Calculated properties

Compound  Space group  System  Theory  Remark  Result  measured
bcc Au  -  -  r²SCAN  -  density of electronic states g(E) within roughly 0.4 eV on either side of the Fermi level 0.259 states/eV per atom  -
Hf6ZrInN8  Fm-3m, no. 225  -  TPSS  doubtful: it includes the strain energy of another functional's geometry  mixing energy relative to Hf3ZrN4 and Hf3InN4 in the Pm-3m structure 26.75 meV per atom  -
Pb5SeTe4  I4/mmm, no. 139  substitutional antimony impurity at the lead site (next to 1 Se and 5 Te), 10% Sb  PBE0  -  theoretical maximum gap around the Fermi energy 0.677 eV; theoretical HOMO-LUMO gap 0.000 eV  -
α-BiB3O6  C2, no. 5  neutral vacant oxygen site (site 2 of 3), 30-atom cell, from the pure elements  GGA-PBE  -  formation energy E_f 4.6 eV  -
GaAlNAs  P3m1, no. 156  (11-20) surface plane, 7.0 Å film  GGA-PBEsol  -  VBM depth below vacuum 4.9 eV  -
HfZrSe3S  -  sheet  GGA-PBEsol  -  VBM depth below vacuum 5.6 eV  -
Hf2ZrS2Se4  P3m1, no. 156  substitutional arsenic impurity at the selenium site (site 3 of 4), 1 in 16  LDA  doubtful: it includes the strain energy of another functional's geometry  substitution energy 1.9 eV  -
RuCoGeSi  -  film, in (100) orientation,, about 14 Å thick (on the ordered crystal's own axes), with Sn for the outermost Ge  GGA-PBEsol  -  net magnetic moment μ 0.1 μB per atom  -
CoNiSi  Pmn2_1, no. 31  (100) surface plane, 3.7 Å film  r²SCAN  -  work function Φ 4.7 eV  -
Si5C  -  film, in (11-20) orientation,, about 7 Å thick ({110} on the underlying cubic axes), with Sn for the outermost Si  PBE+D3  -  density of electronic states g(E) within roughly 0.2 eV on either side of the Fermi level 0.219 states/eV per atom  -
GaAl7N6P2  P1  neutral N vacancy (site 5 of 6), 32-atom cell  HSEsol  doubtful  net spin magnetisation per cell 0.500 Bohr magnetons; largest atomic spin magnetic moment 0.105 Bohr magnetons  -
H2NiO2  P-3m1  neutral O vacancy, under +0.75% of biaxial strain in the (0001) plane, 45-atom cell  rev-vdW-DF2  -  net spin magnetisation per cell 18 Bohr magnetons; largest atomic spin magnetic moment 1.597 Bohr magnetons  -
4H-Ge  -  (0001) surface plane, 13.1 Å film, hydrogen-capped  GGA-PBEsol  -  EA 4.1 eV  -
AgCrSe2  R3m, no. 160  -  GGA-PBE  -  lattice parameter a 3.755 Å; cell length c 21.07 Å  a = 3.69, c = 21.024 Å (4 K, diffraction)
CoCuSi2  Pmn2_1, no. 31  -  rSCAN  -  theoretical bandgap energy 0.0 eV  -
LaYCu2Sb4  P4mm, no. 99  substitutional barium impurity at the lanthanum site, 1 in 4  r2SCAN+D3(BJ)-ATM  doubtful: it includes the strain energy of another functional's geometry  substitution energy 1.0 eV  -
ZrTiSi2  Pmn2_1, no. 31  substitutional tantalum impurity at the titanium site, 12.5% Ta  r²SCAN  -  density of electronic states g(E) within roughly 0.4 eV on either side of the Fermi level 0.336 states/eV per atom  -
ZrTiN2  P4/mmm  (110) surface, 4.5 Å film  GGA-PBE  -  work function Φ 2.5 eV  -
MoReS4  Cm  sheet, 1 layer  LDA  -  density of electronic states g(E) within roughly 0.2 eV on either side of the Fermi level 0.509 states/eV per atom  -
HfSeTe  P-6m2, no. 187  substitutional antimony impurity at the hafnium site (next to 6 Se), under -0.5% of biaxial strain in the (0001) plane, 25% Sb  r²SCAN  -  density of electronic states g(E) within roughly 0.4 eV on either side of the Fermi level 0.404 states/eV per atom  -
AlSb  F-43m  (110) surface, 8.7 Å film  r²SCAN  -  EA 4.0 eV  electron affinity = 3.6 eV (single crystal, (110) face, 300 K)
In3PAsSb  Imm2, no. 44  (010) surface plane, 6.5 Å film  GGA-PBEsol  -  mean nearest-neighbor separation 2.628 Å; film thickness (nucleus to nucleus) 5.173 Å; closest atom–atom distance 2.543 Å  -
LaMnSi2  Cmcm, no. 63  neutral vacant silicon site (3-fold site), 32-atom cell  GGA-PBEsol  -  density of electronic states g(E) within roughly 0.4 eV on either side of the Fermi level 0.584 states/eV per atom; spin polarisation near the Fermi level -22.06 %; net spin magnetisation per cell 14.53 Bohr magnetons; largest atomic spin magnetic moment 1.791 Bohr magnetons  -
In5AlP4As2  P3m1  Si substituting for As (next to 4 In), 1 in 8  r²SCAN  -  lattice parameter a 4.152 Å; cell length c 20.60 Å; doped-site bond distance d_avg, averaged over the 4 nearest neighbours 2.563 Å; relative change in volume per atom -0.188 %  -
Al2PAs  R3m, no. 160  (11-20) surface plane, 7.9 Å film  r²SCAN  -  EA 4.3 eV  -
In4AlGaP4As2  C222, no. 21  -  rSCAN  doubtful: it includes the strain energy of another functional's geometry  E_form -0.4 eV atom⁻¹  -
tetragonal WSi2  I4/mmm, no. 139  substitutional aluminum impurity at the silicon site, 1 in 18  r²SCAN  doubtful  density of electronic states g(E) within roughly 0.4 eV on either side of the Fermi level 0.154 states/eV per atom  -
2H-SiC  -  (10-10) surface plane, 5.3 Å film, hydrogen-capped  HSE06@PBE  -  EA 1.3 eV  -
BaSnF4  P4/nmm  -  PBE+D3(BJ)  -  lattice parameter a 4.404 Å; volumetric mass density 5.223 g/cm^3; mean nearest-neighbor separation 2.347 Å  a = 4.344, c = 11.232 Å (tetragonal, powder, precipitated and leached in water, crystallites about 14 by 46 nm, X-ray diffraction), density = 5.15 g/cm³ (tetragonal, X-ray density)
ZrTiGe2Si2  C2, no. 5  (100) surface plane, 8.7 Å film  rSCAN  -  work function Φ 4.1 eV  -
Ga3Al2PAs4  R3m, no. 160  -  SevenNet-l3i5 (machine-learned potential)  -  C44 28.12 GPa; polycrystalline Poisson's ratio ν (Hill average) 0.290; empirically estimated Vickers hardness 4.819 GPa  -
ZrVF6  I4/mmm  -  r2SCAN+rVV10  -  largest atomic spin magnetic moment 2.202 Bohr magnetons  -